We ran r2SCAN meta-GGA on Mo₃V₄Zr [P4/mmm] and found that its crystal density is 8.009 g/cc, its nearest-neighbor distance averaged over all atoms is 2.670 Å, its unit-cell parameter a is 4.370 Å, its unit-cell parameter c is 6.328 Å and its average nearest-neighbor distance at the 8-coordinate Zr site is 2.757 Å.
We ran r2SCAN meta-GGA on HfP₂ [P6/mmm] and found that its crystal density is 8.300 g/cc, its nearest-neighbor distance averaged over all atoms is 2.538 Å, its unit-cell parameter a is 4.093 Å, its unit-cell parameter c is 3.315 Å and its average nearest-neighbor distance at the 3-coordinate P site is 2.363 Å. Experimentally, HfP2 (Pnma) has a density of 8.165 g/cm³ (X-ray).
We ran DFT (PBEsol) on MgSmZn [P6̄2m] and found that its crystal density is 5.584 g/cc, its nearest-neighbor distance averaged over all atoms is 2.958 Å, its unit-cell parameter a is 7.474 Å, its unit-cell parameter c is 4.426 Å and its average nearest-neighbor distance at the 15-coordinate Sm site is 3.469 Å.
When F₆Li₈S [R3̄] is calculated with r2SCAN meta-GGA, the crystal density is 2.122 g/cc, the nearest-neighbor distance averaged over all atoms is 1.901 Å, the unit-cell parameter a is 8.241 Å, the unit-cell parameter c is 8.046 Å and the mean distance between the Li site and its first-shell neighbors is 1.867 Å.
We ran r2SCAN meta-GGA on LiS₈Y₅ [I4̄] and found that its crystal density is 4.094 g/cc, its nearest-neighbor distance averaged over all atoms is 2.720 Å, its unit-cell parameter a is 8.293 Å, its unit-cell parameter c is 8.351 Å and its Y–neighbour distance averaged over the 8 closest atoms is 2.878 Å.
When F₃IPdRb₂ [Amm2] is calculated with r2SCAN meta-GGA, the crystal density is 4.641 g/cc, the nearest-neighbor distance averaged over all atoms is 2.325 Å, the unit-cell parameter a is 3.958 Å, the unit-cell parameter b is 10.61 Å, the unit-cell parameter c is 7.860 Å and the mean distance between the I site and its first-shell neighbors is 2.560 Å.
When As₄GaIn₃ [Amm2] is calculated with r2SCAN meta-GGA, the crystal density is 5.201 g/cc, the nearest-neighbor distance averaged over all atoms is 2.556 Å, the unit-cell parameter a is 4.245 Å, the unit-cell parameter b is 10.48 Å, the unit-cell parameter c is 10.25 Å and the In–neighbour distance averaged over the 4 closest atoms is 2.637 Å.
When Pd6AgAu3Sn2 [Cm] is calculated with r2SCAN meta-GGA, the crystal density is 13.14 g/cc, the nearest-neighbor distance averaged over all atoms is 2.778 Å, the unit-cell parameter a is 8.478 Å, the unit-cell parameter b is 7.616 Å, the unit-cell parameter c is 6.514 Å and the β angle of the conventional unit cell is 108.9 °.
We ran HSE06 hybrid DFT on CaP₃ [C2/m] and found that its crystal density is 2.705 g/cc, its nearest-neighbor distance averaged over all atoms is 2.372 Å, its unit-cell parameter a is 11.04 Å, its unit-cell parameter b is 7.355 Å, its unit-cell parameter c is 4.337 Å and its β angle of the conventional unit cell is 112.1 °.
When ScZn₂ [Fd3̄m] is calculated with r2SCAN meta-GGA, the crystal density is 5.875 g/cc, the nearest-neighbor distance averaged over all atoms is 2.749 Å, the unit-cell parameter a is 7.351 Å and the minimum nearest-neighbour distance for Zn is 2.599 Å.
We ran r2SCAN meta-GGA on AgAlO₈Se₂ [C2/m] and found that its crystal density is 4.489 g/cc, its nearest-neighbor distance averaged over all atoms is 1.723 Å, its unit-cell parameter a is 8.099 Å, its unit-cell parameter b is 5.315 Å, its β angle of the conventional unit cell is 92.18 ° and its average nearest-neighbor distance at the 6-coordinate Al site is 1.897 Å.
We ran r2SCAN meta-GGA on CrB-type GeY and found that its crystal density is 5.901 g/cc, its nearest-neighbor distance averaged over all atoms is 2.829 Å, its unit-cell parameter a is 4.280 Å, its unit-cell parameter b is 10.73 Å, its unit-cell parameter c is 3.958 Å and its average nearest-neighbor distance at the 9-coordinate Ge site is 2.962 Å. Experimentally, it has a = 4.262, b = 10.694, c = 3.941 Å (powder, diffraction, on the paper's own axes).
When NbP [R3m] is calculated with r2SCAN meta-GGA, the crystal density is 6.361 g/cc, the nearest-neighbor distance averaged over all atoms is 2.527 Å, the unit-cell parameter a is 3.426 Å, the unit-cell parameter c is 19.09 Å and the average nearest-neighbor distance at the 6-coordinate Nb site is 2.538 Å. In experiments on NbP (tetragonal, I41md), the density is 6.5 g/cm³ (298 K).
We ran HSE06 hybrid DFT on Ga₄InP₄Sb [Cm] and found that its crystal density is 4.630 g/cc, its nearest-neighbor distance averaged over all atoms is 2.408 Å, its unit-cell parameter a is 13.33 Å, its unit-cell parameter b is 4.013 Å, its unit-cell parameter c is 9.832 Å and its β angle of the conventional unit cell is 119.3 °.
When Al₂AsIn₄N₅ [P3m1] is calculated with r2SCAN meta-GGA, the crystal density is 5.813 g/cc, the nearest-neighbor distance averaged over all atoms is 2.070 Å, the unit-cell parameter a is 3.532 Å, the unit-cell parameter c is 17.40 Å and the average nearest-neighbor distance at the 4-coordinate As site is 2.417 Å.
When Fe₄InTi₆Zn [I4/mmm] is calculated with r2SCAN meta-GGA, the crystal density is 6.754 g/cc, the nearest-neighbor distance averaged over all atoms is 2.597 Å, the unit-cell parameter a is 4.167 Å, the unit-cell parameter c is 19.56 Å, the Zn–neighbour distance averaged over the 14 closest atoms is 2.963 Å and the In–neighbour distance averaged over the 14 closest atoms is 2.962 Å.
We ran r2SCAN meta-GGA on In₃LaTi₂ [P4/mmm] and found that its crystal density is 6.968 g/cc, its nearest-neighbor distance averaged over all atoms is 3.030 Å, its unit-cell parameter a is 3.561 Å, its unit-cell parameter c is 10.89 Å and its average nearest-neighbor distance at the 14-coordinate Ti site is 3.205 Å.
When Al₂O₁₁Sn₄ [P1̄] is calculated with rVV10, the crystal density is 5.279 g/cc, the nearest-neighbor distance averaged over all atoms is 1.952 Å, the unit-cell parameter a is 4.087 Å, the unit-cell parameter b is 5.603 Å, the unit-cell parameter c is 10.58 Å and the Sn–neighbour distance averaged over the 4 closest atoms is 2.084 Å.
We ran r2SCAN meta-GGA on TiCu3 [Fm-3m] and found that its crystal density is 7.857 g/cc, its nearest-neighbor distance averaged over all atoms is 2.539 Å, its unit-cell parameter a is 5.864 Å and its average nearest-neighbor distance at the 8-coordinate Ti site is 2.539 Å.
When Pd₃Sn [Pmmn] is calculated with r2SCAN meta-GGA, the crystal density is 11.36 g/cc, the nearest-neighbor distance averaged over all atoms is 2.788 Å, the unit-cell parameter a is 4.626 Å, the unit-cell parameter b is 5.757 Å, the unit-cell parameter c is 4.807 Å and the average nearest-neighbor distance at the 12-coordinate Pd site is 2.832 Å.
We ran r2SCAN meta-GGA on O₅Sc₂SeSr₃ [P4/mmm] and found that its crystal density is 4.652 g/cc, its nearest-neighbor distance averaged over all atoms is 2.317 Å, its unit-cell parameter a is 4.089 Å, its unit-cell parameter c is 10.92 Å and its average nearest-neighbor distance at the 22-coordinate Se site is 3.680 Å.
We ran r2SCAN meta-GGA on L21 AlCo₂Ta ((001) plane strained biaxially by -0.75%) and found that its crystal density is 10.51 g/cc, its nearest-neighbor distance averaged over all atoms is 2.557 Å, its shortest Ta nearest-neighbour distance is 2.557 Å, its maximum first-shell bond length around tantalum is 2.557 Å and its out-of-plane strain normal to (001) is 0.721 %.
When LiH2PO3S [Cm] is calculated with HSE06 hybrid DFT, the crystal density is 2.015 g/cc, the nearest-neighbor distance averaged over all atoms is 1.385 Å, the unit-cell parameter c is 5.574 Å, the β angle of the conventional unit cell is 116.3 ° and the average nearest-neighbor distance at the 5-coordinate Li site is 2.353 Å.
We ran r2SCAN meta-GGA on Ge₂HfNb₂Ta [I4mm] and found that its crystal density is 10.82 g/cc, its nearest-neighbor distance averaged over all atoms is 2.702 Å, its unit-cell parameter a is 3.817 Å, its unit-cell parameter c is 14.54 Å and its average nearest-neighbor distance at the 5-coordinate Ta site is 2.747 Å.